DFT results

| Compound | Symmetry | System | Method | Result | measured |
|---|---|---|---|---|---|
| bcc iron | - | - | r²SCAN | magnetic moment 2.7 Bohr magnetons per atom | saturation moment per atom = 2.2 μB (bulk) |
| rhombohedral perovskite lanthanum aluminum oxide | - | ε$_{biax}$ = +3% in the (11$\bar{2}$0) plane, all other strains zero | HSE06@PBE | computed E$_g$ 5.3 eV | unstrained LaAlO3 (R-3c): band gap = 5.6 eV (single crystal, optical measurement) |
| Si$_4$C$_3$Ge | Pmm2 | at 2 GPa | MS2 | near-Fermi-level density of states (DOS, window half-width ≈ 0.2 eV) 0.109 states/eV per atom | - |
| Mn$_3$Rh$_2$Al$_3$ | P$\bar{6}$m2 | - | SevenNet-0 (machine-learned potential) | ΔH$_f$ -0.4 eV/atom | - |
| Pt$_2$GeNi | Pmn2$_1$ | - | PET-OMat-S (machine-learned potential) | ΔH$_f$ -0.2 eV/atom | - |
| In$_2$GaAlSb$_4$ | Pmm2 | - | rSCAN | computed E$_g$ (direct) 0.522 eV | - |
| ordered Cd$_{0.5}$Zn$_{0.5}$S | P6$_3$mc | ε$_{biax}$ = +1% in the (10$\bar{1}$0) plane | PBEsol | volume 22 A^3/atom | - |
| RhCu | Cm | - | PET-OMat-S (machine-learned potential) | transverse elastic wave velocity in the polycrystal 2.472 km/s; Debye temperature from elastic constants 350.2 K | - |